Simulation summary

* Sc₃BN₄ (space group R3̄m): PET-MAD-S 1.6 (machine-learned potential) volume per atom 9.9 Å³ per atom
* PbSi₄C₄Sn (space group P3m1): PBE volume per atom 15.1 Å³ per atom
* Cd₃SeTe₂ (space group Imm2): PBE volume per atom 34.0 Å³ per atom
* Co₂Ni₃Si₁₀ (space group R3̄m): GFN1-xTB (tight binding) volume per atom 14.3 Å³ per atom
* MgZnHgTe₃ (space group Imm2): SevenNet-l3i5+D3(BJ) (machine-learned potential) volume per atom 32.1 Å³ per atom
* CsZrCl₃ (space group P6₃/mmc): PBE volume per atom 30.5 Å³ per atom
* Ta₃VS₁₀ (space group Amm2): WC volume per atom 27.2 Å³ per atom
* ordered In₀.₅Ga₀.₅P (space group P3m1), ε_[112̄0] = +2%, uniaxial: PBEsol volume per atom 22.9 Å³ per atom
* silicon dioxide (space group C2): BKS (force field) volume per atom 17.6 Å³ per atom; vs experiment: SiO2 (P3221): volume 12.56 Å³/atom (diffraction)
* K₃ClBr₂ (space group P3m1), ordered P3m1 structure with 31% unlike-atom pairs: PET-OMAD-S (machine-learned potential) volume per atom 33.6 Å³ per atom
* Fe₃PtPdNi (space group Amm2): SevenNet-0 (machine-learned potential) volume per atom 13.1 Å³ per atom
* RuCoAl₂ (space group P2₁): LDA volume per atom 12.5 Å³ per atom
* CsCuMnF₆ (space group C2/c): PBE+U volume per atom 16.5 Å³ per atom
* TaNbGe (space group P3m1): SCAN volume per atom 17.8 Å³ per atom
* TiNbCN (space group Cm): PET-MAD-S 1.6 (machine-learned potential) volume per atom 10.5 Å³ per atom
* Pb₃Sn₂S₂Se₃ (space group R3m), under biaxial strain of +3% in the (001) plane: PBE volume per atom 29.1 Å³ per atom
* La₂FeVS₆ (space group Fm3̄m): SevenNet-0 (machine-learned potential) volume per atom 18.6 Å³ per atom
* barium monoferrite (BaFe2S4) (space group I4/m), -1% uniaxial strain along [100]: PBE volume per atom 22.3 Å³ per atom
* HgCdSeTe (space group Pmm2), -4.5% biaxial strain in the (010) plane: LDA volume per atom 29.4 Å³ per atom
* Y₆ScGaN₈ (space group P2/m), under biaxial strain of +1.2% in the (001) plane: PBEsol volume per atom 13.6 Å³ per atom
* Ga₂AlN₃ (space group P3̄m1), P = 8 GPa: PBE volume per atom 9.0 Å³ per atom
* chromium tantalate (space group Cmcm): SevenNet-0 (machine-learned potential) volume per atom 13.3 Å³ per atom
* Ba₂ZrTiO₆ (space group P4/mmm), under biaxial strain of +1% in the (110) plane: PET-OMat-S+D3(BJ) (machine-learned potential) volume per atom 14.1 Å³ per atom
* CsCrP₂Se₇ (space group C2), ε_[100] = +0.5%, uniaxial: MACE-MPA-0 (machine-learned potential) volume per atom 31.3 Å³ per atom
* Sn₃SSe₅ (space group P3m1), under biaxial strain of -1% in the (0001) plane: SevenNet-0+D3(BJ) (machine-learned potential) volume per atom 24.1 Å³ per atom
* palladium: PBEsol volume per atom 14.6 Å³ per atom; vs experiment: volume 14.75 Å³/atom (diffraction)
* CrFe₂CoNi₈ (space group P4/mmm): PBE volume per atom 11.1 Å³ per atom
* Ti3V5C4 (space group P3m1): PBE volume per atom 11.6 Å³ per atom
* TiRu₂In (space group P4/mmm): PBEsol volume per atom 15.1 Å³ per atom
* ordered Hf₀.₂₅Zr₀.₇₅O₂ (space group C2/m): PBE volume per atom 11.1 Å³ per atom
* CdZn5S5Se (space group P3m1), +1% biaxial strain in the (11-20) plane: PBE volume per atom 21.9 Å³ per atom
* Nb2Se5 (space group C2/m): PBE+D2 volume per atom 33.5 Å³ per atom